{"formula": "Mg4RhNi", "sg": "P4/mmm", "case": "(110) surface, 4.4 Å film", "xc": "DFT-HSE06", "mean density of states in a window of roughly ±0.2 eV centred on EF [states/eV per atom]": 0.451}
{"formula": "scheelite lutetium lithium fluoride", "case": "(101) facet, 9.2 Å film", "xc": "DFT-r2SCAN", "EA [eV]": 1.27}
{"formula": "cubic CoGa2Ru", "sg": "Fm-3m, no. 225", "case": "(110) facet, 8.3 Å film", "xc": "DFT-r2SCAN", "vacuum work function [eV]": 4.81}
{"formula": "wurtzite zinc monoselenide", "sg": "P63mc, no. 186", "case": "Sc substituting for Zn, 1 in 24", "xc": "mBEEF", "remark": "doubtful: the moment doesn't fit the electron count, so bands are partly filled on this k-mesh", "total magnetization of the cell [Bohr magnetons]": 0.750, "maximum site-projected spin moment [Bohr magnetons]": 0.561}
{"formula": "WAs2", "sg": "C2/m", "xc": "DFT-r2SCAN", "cell parameter a [angstrom]": 9.076, "unit-cell edge length b [angstrom]": 3.349, "length of lattice vector c [angstrom]": 7.713, "lab value": "a = 9.085, b = 3.318, c = 7.69 Å (powder, X-ray diffraction, on the paper's own axes)"}
{"formula": "rhombohedral Ag3Au3Cu2In6Ni", "sg": "R3, no. 146", "xc": "BLYP", "remark": "doubtful: it includes the strain energy of another functional's geometry", "excess enthalpy over a mechanical mixture of P3m1 NiAuAgIn2 and P3m1 CuAuAgIn2 [meV/atom]": -5.502}
{"formula": "orthorhombic Al3As7In4", "sg": "Imm2, no. 44", "case": "neutral Al antisite on the As site (next to 1 Al and 3 In), 28-atom cell, from the pure elements", "xc": "SCAN", "remark": "doubtful: it includes the strain energy of another functional's geometry", "formation energy E_f [eV]": 2.68}
{"formula": "rhombohedral Al2CoFe4", "sg": "R-3m, no. 166", "xc": "DFT-r2SCAN", "remark": "doubtful: it includes the strain energy of another functional's geometry", "formation energy per atom [eV/atom]": -0.17}
{"formula": "trigonal Co9Ta2W", "sg": "P-3m1, no. 164", "xc": "EAM (force field)", "remark": "without LO-TO splitting", "top zone-centre optical mode [cm⁻¹]": 289}
{"formula": "layered antiperovskite I2Na4O", "case": "(100) facet, 11.6 Å film", "xc": "DFT-HSE06", "mean nearest-neighbour (NN) spacing [angstrom]": 2.557, "z_max − z_min of the slab's atomic positions [angstrom]": 9.486, "shortest interatomic contact [angstrom]": 2.244}
{"formula": "tetragonal Al4MgPd5", "sg": "P4/mmm, no. 123", "case": "(110) facet, 4.3 Å film", "xc": "DFT-r2SCAN", "mean nearest-neighbour (NN) spacing [angstrom]": 2.569, "z_max − z_min of the slab's atomic positions [angstrom]": 2.255, "shortest interatomic contact [angstrom]": 2.480}
{"formula": "hexagonal La2O6ScY", "sg": "P-6m2, no. 187", "xc": "DFT-PBEsol", "maximum zone-centre phonon frequency ω_max of the modelled cell [cm⁻¹]": 640.6, "excess enthalpy over a mechanical mixture of P-6m2 LaScO3 and P-6m2 LaYO3 [meV/atom]": 15.98, "hole eff. mass (directional harmonic avg.) [m_e]": 1.534, "G_VRH [GPa]": 37.02, "VRH Young's modulus [GPa]": 99.91, "elastic tensor component C11 [GPa]": 145.1}
{"formula": "tetragonal BaPt2Zn2", "sg": "I4/mmm, no. 139", "case": "(100) facet, 6.5 Å film", "xc": "AM05", "remark": "doubtful: it includes the strain energy of another functional's geometry", "E_surf [J/m2]": 1.19}
{"formula": "monoclinic CdHg3O4", "sg": "Pm, no. 6", "xc": "rev-vdW-DF2", "hole eff. mass (directional harmonic avg.) [m_e]": 1.298, "median of the optical transition energies [eV]": 4.251}
{"formula": "monoclinic CGeSi2", "sg": "Cm, no. 8", "xc": "DFT-PBEsol", "cell volume per atom [A^3/atom]": 16.1}
{"formula": "orthorhombic CaO5V2", "sg": "Pmmn, no. 59", "xc": "DFT-r2SCAN", "remark": "not the ground state; doubtful", "calculated widest band gap in the vicinity of the Fermi level [eV]": 1.339}